DFT results

Ge2P2Te5 (P-3m1, no. 164); LDA; c44 39.58 GPa; isotropic Poisson ratio (VRH) 0.214
Ti3NbMoAl (I4/mmm); PET-MAD-S 1.6 (machine-learned potential); c44 23.12 GPa; isotropic Poisson ratio (VRH) 0.427; longitudinal wave velocity of the polycrystalline aggregate 5.051 km s⁻¹; transverse elastic wave velocity in the polycrystal 1.805 km s⁻¹; θ_D from elastic constants 239.5 K
ZrNbMoPd (F-43m); HSE06; c44 68.02 GPa; isotropic Poisson ratio (VRH) 0.341; longitudinal wave velocity of the polycrystalline aggregate 5.471 km s⁻¹; transverse elastic wave velocity in the polycrystal 2.688 km s⁻¹; θ_D from elastic constants 347.6 K
Al (Fm-3m, no. 225); LDA; c44 39.77 GPa; largest normal-mode wavenumber at the simulation cell's Brillouin-zone center 324.4 1/cm [experiment: C44 = 28 GPa (fcc, single crystal, 300 K, literature measurements)]
Mn5Ge (P-3m1); PET-OMat-S (machine-learned potential); c44 61.43 GPa; isotropic Poisson ratio (VRH) 0.290; longitudinal wave velocity of the polycrystalline aggregate 5.338 km s⁻¹; transverse elastic wave velocity in the polycrystal 2.904 km s⁻¹; θ_D from elastic constants 425.0 K
Pd-Au-In compound Pd2AuIn (P4/mmm, no. 123); PET-OMat-S (machine-learned potential); c44 63.74 GPa; isotropic Poisson ratio (VRH) 0.342; longitudinal wave velocity of the polycrystalline aggregate 3.957 km s⁻¹; transverse elastic wave velocity in the polycrystal 1.938 km s⁻¹; θ_D from elastic constants 251.5 K
V-Cr-Ni compound VCrNi8 (P4/m, no. 83); PBEsol; c44 159.4 GPa; isotropic Poisson ratio (VRH) 0.306; longitudinal wave velocity of the polycrystalline aggregate 6.591 km s⁻¹; transverse elastic wave velocity in the polycrystal 3.484 km s⁻¹; θ_D from elastic constants 528.7 K
Al3AsSb2 (P3m1, no. 156); PET-MAD-S 1.6 (machine-learned potential); c44 28.47 GPa; isotropic Poisson ratio (VRH) 0.265; empirically predicted hardness H_V 4.639 GPa; longitudinal wave velocity of the polycrystalline aggregate 4.872 km s⁻¹; transverse elastic wave velocity in the polycrystal 2.753 km s⁻¹; θ_D from elastic constants 302.9 K
Na2MgZnAs2 (P-4m2); PET-OMAD-S (machine-learned potential); c44 18.90 GPa; isotropic Poisson ratio (VRH) 0.252; longitudinal wave velocity of the polycrystalline aggregate 4.181 km s⁻¹; transverse elastic wave velocity in the polycrystal 2.408 km s⁻¹; θ_D from elastic constants 287.6 K
potassium sodium zinc antimonide (KNaZn2Sb2) (P-3m1, no. 164); PET-OMat-S (machine-learned potential); c44 10.15 GPa; isotropic Poisson ratio (VRH) 0.204; longitudinal wave velocity of the polycrystalline aggregate 3.472 km s⁻¹; transverse elastic wave velocity in the polycrystal 2.117 km s⁻¹; θ_D from elastic constants 225.2 K
Ta-Ni-In compound TaNi2In (Fm-3m, no. 225); LDA; c44 103.0 GPa; isotropic Poisson ratio (VRH) 0.366; longitudinal wave velocity of the polycrystalline aggregate 4.880 km s⁻¹; transverse elastic wave velocity in the polycrystal 2.246 km s⁻¹; θ_D from elastic constants 314.5 K
cobalt palladium nitride (Co3PdN) (Pm-3m, no. 221); PBEsol; c44 92.41 GPa; maximum site-projected spin moment 1.504 μB; isotropic Poisson ratio (VRH) 0.304; longitudinal wave velocity of the polycrystalline aggregate 6.450 km s⁻¹; transverse elastic wave velocity in the polycrystal 3.421 km s⁻¹; θ_D from elastic constants 520.1 K [experiment: Co3PdN (Pm-3m): ordered moment = 1.2 μB (film, for Co, magnetometry)]
V-W-Cr compound VWCr2 (Fm-3m, no. 225); PBEsol; c44 89.45 GPa; isotropic Poisson ratio (VRH) 0.315; longitudinal wave velocity of the polycrystalline aggregate 6.212 km s⁻¹; transverse elastic wave velocity in the polycrystal 3.228 km s⁻¹; θ_D from elastic constants 460.7 K
InAl4As4Sb (I-4m2); PET-MAD-S 1.6 (machine-learned potential); c44 44.41 GPa; isotropic Poisson ratio (VRH) 0.268; empirically predicted hardness H_V 5.077 GPa; longitudinal wave velocity of the polycrystalline aggregate 5.005 km s⁻¹; transverse elastic wave velocity in the polycrystal 2.816 km s⁻¹; θ_D from elastic constants 318.0 K
lanthanum platinum zinc silicide (La2PtZnSi2) (P-6m2, no. 187); PET-OMAD-S (machine-learned potential); c44 39.84 GPa; isotropic Poisson ratio (VRH) 0.289; longitudinal wave velocity of the polycrystalline aggregate 4.255 km s⁻¹; transverse elastic wave velocity in the polycrystal 2.317 km s⁻¹; θ_D from elastic constants 275.7 K
calcium gold arsenide (CaAuAs) (P6_3mc, no. 186); PBEsol; c44 28.53 GPa; isotropic Poisson ratio (VRH) 0.280; longitudinal wave velocity of the polycrystalline aggregate 3.687 km s⁻¹; transverse elastic wave velocity in the polycrystal 2.038 km s⁻¹; θ_D from elastic constants 242.7 K
NbTiRuC (P-6m2); PET-OMAD-S (machine-learned potential); c44 34.30 GPa; isotropic Poisson ratio (VRH) 0.357; longitudinal wave velocity of the polycrystalline aggregate 6.269 km s⁻¹; transverse elastic wave velocity in the polycrystal 2.955 km s⁻¹; θ_D from elastic constants 421.9 K
HfNb3C2N2 (P3m1, no. 156); PBEsol; c44 147.3 GPa; isotropic Poisson ratio (VRH) 0.255; longitudinal wave velocity of the polycrystalline aggregate 7.453 km s⁻¹; transverse elastic wave velocity in the polycrystal 4.277 km s⁻¹; θ_D from elastic constants 627.4 K
Bi4Se2S (R-3m, no. 166); GFN1-xTB (tight binding); c44 61.00 GPa; isotropic Poisson ratio (VRH) 0.320
Pb3CGe2 (I-4m2, no. 119); MACE-MPA-0 (machine-learned potential); c44 22.32 GPa; isotropic Poisson ratio (VRH) 0.336; longitudinal wave velocity of the polycrystalline aggregate 2.926 km s⁻¹; transverse elastic wave velocity in the polycrystal 1.455 km s⁻¹; θ_D from elastic constants 162.2 K
GaAl2BAs4 (P3m1, no. 156); PET-MAD-S 1.6 (machine-learned potential); c44 41.54 GPa; isotropic Poisson ratio (VRH) 0.241; empirically predicted hardness H_V 7.372 GPa; longitudinal wave velocity of the polycrystalline aggregate 5.714 km s⁻¹; transverse elastic wave velocity in the polycrystal 3.340 km s⁻¹; θ_D from elastic constants 402.3 K
hafnium zirconium nitride (Hf3ZrN4) (P4/mmm, no. 123); MACE-MPA-0 (machine-learned potential); c44 103.5 GPa; isotropic Poisson ratio (VRH) 0.299; longitudinal wave velocity of the polycrystalline aggregate 6.070 km s⁻¹; transverse elastic wave velocity in the polycrystal 3.248 km s⁻¹; θ_D from elastic constants 474.4 K
strontium platinum copper arsenide (Sr2PtCuAs2) (P-6m2, no. 187); PET-MAD-S 1.6 (machine-learned potential); c44 30.64 GPa; isotropic Poisson ratio (VRH) 0.280; longitudinal wave velocity of the polycrystalline aggregate 3.936 km s⁻¹; transverse elastic wave velocity in the polycrystal 2.177 km s⁻¹; θ_D from elastic constants 253.2 K
SrCdNBr (R-3m, no. 166); PET-MAD-S 1.6+D3(BJ) (machine-learned potential); c44 19.34 GPa; isotropic Poisson ratio (VRH) 0.310; longitudinal wave velocity of the polycrystalline aggregate 4.180 km s⁻¹; transverse elastic wave velocity in the polycrystal 2.195 km s⁻¹; θ_D from elastic constants 266.0 K